Calculated properties

formula & space group & system & method & remark & result & measured \\
\hline
Al2GaInP4 & Pm & - & GFN1-xTB (tight binding) & - & volume 22.7 Å³/atom & - \\
magnesium ferrite & I41/amd & uniaxially strained by -2.4% along [100], zero transverse strain & rigid-ion Morse (force field) & doubtful & energy relative to the unstrained cell 5.515 meV/atom; uniaxial stress, positive in tension -7.253 GPa & - \\
HfMoCo2Si2 & Pmn21 & - & MACE-MPA-0 (machine-learned potential) & - & volume 13.3 Å³/atom & - \\
rutile-type silica & - & - & r2SCAN meta-GGA & - & mean electron mass 0.43 m_e & SiO2 (amorphous): electron mass = 0.5 m_e (film, tunnelling effective mass, thermally grown thin oxide, Fowler-Nordheim tunnelling) \\
Cd2S3Se3Sn4 & P2/m & under biaxial strain of +3% in the (100) plane, other dimensions fixed & GGA-PBEsol & doubtful & energy relative to the unstrained cell 16.44 meV/atom & - \\
CNaO2 & P21/c & uniaxial strain ε = -0.5% along [010] & GGA-PBEsol & - & energy relative to the unstrained cell 0.083 meV/atom; uniaxial stress, positive in tension -0.390 GPa & - \\
CdHg2Te3 & Imm2 & -1.2% (001) biaxial strain & GGA-PBEsol & - & lattice constant a 4.555 Å; lattice constant b 13.64 Å; lattice constant c 6.606 Å; density 7.251 g/cm³; mean distance to the nearest neighbour 2.809 Å; shortest distance from Cd to its first shell of neighbours 2.806 Å & - \\
O4SnZr & Cmmm & - & GGA-PBEsol & - & longest distance from Sn to its first shell of neighbours 2.084 Å & - \\
Na2ZnSe2 & Ibam & - & HSE06@PBE & - & theoretical smallest direct gap 2.672 eV & band gap = 2.9 eV (powder, diffuse reflectance) \\
Ti3V2CN4 & R-3m & +1.2% uniaxial strain along [11-20] & DFT-LDA & - & density of states within about 0.2 eV of the Fermi level 0.490 states/eV per atom; energy relative to the unstrained cell 1.914 meV/atom; uniaxial stress, positive in tension 5.817 GPa & - \\
Co8NbTa2Ti & R3m & uniaxial strain ε = -1.6% along [0001] & r2SCAN+rVV10 & - & net moment 0.90 μB/atom & - \\
barium zincate & P3121 & - & HSE06 hybrid DFT & - & theoretical smallest direct gap 3.995 eV & - \\